Calculated properties

compound & symmetry & system & measured & theory & volume [Å³ per atom] \\
\hline
tetragonal NbAs (niobium arsenide) & #109 & - & volume 17.39 Å³/atom (diffraction) & r2SCAN & 17.7 \\
hexagonal ordered W$_{0.75}$Mo$_{0.25}$S$_2$ & #187 & biaxial ε$_∥$ = +3%, (0001) plane & - & PET-OMAD-S+D3(BJ) (machine-learned potential) & 17.3 \\